Calculations on L12 ZrIr₃ (space group Pm-3m) with r²SCAN yield an average interband ε2 from 800 to 2500 nm of 36.9, a volume-normalized absorption cross-section of a small spherical particle in water, averaged over λ = 700–1350 nm of 4.8 μm² per μm³ and a volume-normalized absorption cross-section of a small spherical particle in water, averaged over λ = 400–700 nm of 9.7 μm² per μm³.
With r²SCAN, we obtain for monoclinic Li₅Ni₄AlTi₂O₁₂ (space group C2) a bulk modulus K of 164 GPa.
Calculations on cubic Ni₃Zn₃Ge₄ (space group Im-3m) with r²SCAN yield a mean atomic volume of 14.6 Å³/atom.
With r²SCAN, we obtain for GeSi4Se4S2 (space group I-4m2) a net magnetic moment μ of 0.00 μB/atom.
Calculations on monoclinic Au₅Si₃ (space group C2/m) with r²SCAN yield a mean atomic volume of 18.4 Å³/atom.
Calculations on cubic In₃O₄ (space group Fd-3m) with r²SCAN yield a spectral width of the transparent region above the lowest plasmon frequency of 0.00 eV, a hyperbolic bandwidth of 0.00 eV, a chroma √(a*² + b*²) of 42, a CIELAB L* of 36, an a* value of 32 and a b* of 27.
With r²SCAN+rVV10, we obtain for the (102) orthorhombic Tm₃S₄ surface (space group Pmmm) a surface energy of 0.96 J m⁻².
With Meep, on r²SCAN, we obtain for orthorhombic PrRe₂SiC (space group Cmcm) a wire-grid polarization extinction ratio (PER) at 365 nm of 30.0 dB and an optical transmittance of the wire grid at a wavelength of 365 nm of 65 %.
With r²SCAN+rVV10, we obtain for the (101) monoclinic CsInSb₄ surface (space group C2) (remark: perhaps lowered by a distortion) a surface energy of 0.40 J m⁻².
With Meep, on r²SCAN with the gap of HSE06, we obtain for monoclinic LiZn₅Sn₅VN₁₂ (space group Pc) a wire grid polarizer contrast ratio at 193 nm of 38.4 dB and a pass-axis transmittance of the wire grid at 193 nm of 26 %.
With r²SCAN, we obtain for Hf2ZrMoO (space group P4/mmm) a calculated density of 11.13 g/cm3, an E_coh per atom of 6.56 eV atom⁻¹ and a density of states at the Fermi level of 0.757 per eV per atom.
Calculations on orthorhombic VCrAlB₂ (space group Cmcm) with GGA-PBEsol yield a mean atomic volume of 9.6 Å³/atom.
With r²SCAN, we obtain for trigonal AlB₂P₂N (space group P3m1) a net magnetic moment μ of 0.00 μB/atom.
Calculations on tetragonal CuZn₂GaTe₄ (space group I-4) with r²SCAN yield a calculated minimum direct band gap of 0.92 eV.
Calculations on triclinic Y₅V₂O₁₂ (space group P-1) with r²SCAN+U yield a bulk modulus K of 159 GPa.
With PBEsol, with HSE06's band energies, we obtain for tetragonal ordered BeTe₀.₇₅S₀.₂₅ (space group I-42m) (carriers: holes) a hole mobility along the highest-mobility axis (full matrix elements) of 300 cm2/V·s, an ab-plane hole mobility μh for tetragonal, trigonal or hexagonal symmetry of 300 cm2/V·s, a c-axis hole mobility (tetragonal, trigonal or hexagonal crystal) of 290 cm2/V·s, a hole mobility weighted by the density-of-states effective mass to the power 3/2 of 140 cm2/V·s, a momentum relaxation time τm for holes of 91 fs and a magnitude of the thermoelectric power α for hole doping of 10¹⁸ cm⁻³ within that model of 400 uV/K.
With r²SCAN, we obtain for the (010) orthorhombic BaAg₈ surface (space group Cmcm) a surface energy of 0.77 J m⁻².
With r²SCAN+U, we obtain for triclinic CsTaW₆SbO₂₄(NO₂) (space group P1) a bulk modulus K of 115 GPa.
With r²SCAN, of the electrons alone, at long wavelengths, we obtain for rhombohedral NaBiS₂ (sodium bismuth disulfide) (space group R-3m) an optical birefringence of 0.742 and a refraction index of 2.760.
With r²SCAN, we obtain for CdZn2Te3 (space group Cc) a shear elastic modulus of 21 GPa and a modulus of elasticity of 54 GPa.
With DD-r²SCANH with spin-orbit coupling, we obtain for delafossite CuGaO2 (space group R-3m) a calculated band-gap energy of 2.86 eV. In experiments on it, the band gap is 2.55 eV (powder, optical absorption).
With r²SCAN, we obtain for LiFePtO4 (space group Imma) a mean atomic volume of 11.0 Å³/atom.
With HSE06+D3, we obtain for trigonal BSe (boron monoselenide) (space group P-3m1) a formation energy per atom of -0.24 eV atom⁻¹.
Calculations on the (010) orthorhombic Ti₂PoO₆ surface (space group Pnma) with r²SCAN yield a surface energy of 0.76 J m⁻².